Calculated properties

Q: What does HSE06 give for CaBiO2Cl [R-3m]?
A: The calculated VBM–CBM gap is 3.18 eV.

Q: What does r2SCAN+rVV10 give for Ra2RuH6 [P63mc]?
A: The average volume per atom is 14.7 Å³ per atom.

Task: estimate the r²SCAN result for Sr$_{3}$H$_{2}$(BH$_{4}$)$_{2}$F$_{2}$ [P$\bar{1}$].
Answer: average volume per atom 11.0 Å³ per atom

Q: What does a hybrid's calculation of manganese's light (HSE06 ΔSCF on r2SCAN+U's structure, scaled to measurement) give for CaHf(BO3)2 [R-3]?
A: The emission energy E$_{em}$ of Mn²⁺ is 2.34 eV.